intermetallic AuCuSn₂ [No. 164] by MACE-MPA-0 (machine-learned potential) => compression modulus 70 GPa
Sc2GeHfO7 [Cm] by MACE-MPA-0 (machine-learned potential) => compression modulus 126 GPa
Ca₃ZnO₄ (calcium zinc oxide) [No. 166] by MACE-MPA-0 (machine-learned potential) => compression modulus 117 GPa
SbSe₃ [No. 123], constrained to the AgSe₃ lattice by GGA-PBEsol => compression modulus 115 GPa
CoRuNi2Ge4 [Pm] by PET-OMat-S (machine-learned potential) => compression modulus 150 GPa
Ta2VC3 [C2/c] by PET-OMat-S (machine-learned potential) => compression modulus 291 GPa
MgZnSn₂O₆ (magnesium zinc tin oxide) [No. 146] by rigid-ion Morse (force field) => compression modulus 149 GPa
YSc₄InN₆ (yttrium scandium indium nitride) [No. 5] by GGA-PBE => compression modulus 182 GPa
CeBa₂NbO₆ (cerium barium niobium oxide) [No. 123] by SevenNet-l3i5 (machine-learned potential) => compression modulus 123 GPa
yttrium trihydride [No. 221] by GGA-PBEsol => compression modulus 36 GPa [experimental value: YH3 (hexagonal (hcp metal sublattice), P-3c1): bulk modulus 71.9 GPa (pressure derivative 5.0, equation of state fit)]
CdZnSc4O8 [F-43m] by MACE-MPA-0+D3(BJ) (machine-learned potential) => compression modulus 156 GPa
indium bismuthide [No. 186] by MACE-MPA-0 (machine-learned potential) => compression modulus 33 GPa
GeSi₄C₄Sn [No. 156] by GFN1-xTB (tight binding) => compression modulus 154 GPa
Cs₂ClBr [No. 225] by r²SCAN => compression modulus 17 GPa
LaH2F [P4/mmm] by PET-MAD-S 1.6 (machine-learned potential) => compression modulus 43 GPa
copper by vdW-DF2 => compression modulus 105 GPa [experimental value: bulk modulus 137 GPa (300 K)]
K2PtCl6-type rubidium hexachlorozirconate by GGA-PBEsol => compression modulus 13 GPa
Na2InSn [P63/mmc] by MACE-MPA-0 (machine-learned potential) => compression modulus 21 GPa
hafnium oxide [No. 61] by MACE-MPA-0 (machine-learned potential) => compression modulus 176 GPa [experimental value: bulk modulus 220 GPa (at room temperature, by x-ray diffraction under pressure)]
InGa₂AsSb₂ [No. 119] by GGA-PBEsol => compression modulus 52 GPa
KSc₂AgS₄ (potassium scandium silver sulfide) [No. 10] by PET-MAD-S 1.6 (machine-learned potential) => compression modulus 57 GPa
HfNb₃O₈ (hafnium niobium oxide) [No. 47] by MACE-MPA-0 (machine-learned potential) => compression modulus 218 GPa
In₃Al₂GaN₆ (indium aluminum gallium nitride) [No. 157] by PET-OMat-S (machine-learned potential) => compression modulus 144 GPa
Li₂AgCl₃ (lithium silver chloride) [No. 71] by GGA-PBEsol => compression modulus 41 GPa
In₂SeS [No. 31] by PET-MAD-S 1.6 (machine-learned potential) (remark: doubtful: it relaxed to a cell whose proportions differ from the given one's by over 8%) => compression modulus 29 GPa
potassium chloride by GGA-PBE => compression modulus 16 GPa [experimental value: bulk modulus 18 GPa (cubic, polycrystal, 293 K)]
Ni [Fm-3m] by AM05 => compression modulus 227 GPa [experimental value: bulk modulus 177.3 GPa (fcc)]
AlLaFe₂O₆ (aluminum lanthanum iron oxide) [No. 146] by PET-OMat-S (machine-learned potential) => compression modulus 155 GPa
Ni4In [P-6m2] by PET-OMat-S (machine-learned potential) => compression modulus 144 GPa
intermetallic Ni₂PdCuSn₄ [No. 10] by SevenNet-l3i5 (machine-learned potential) => compression modulus 96 GPa
rock-salt LaP [Fm-3m] by LDA => compression modulus 83 GPa [experimental value: bulk modulus 67 GPa]
W₂TeO₉ [No. 65] by GGA-PBE => compression modulus 165 GPa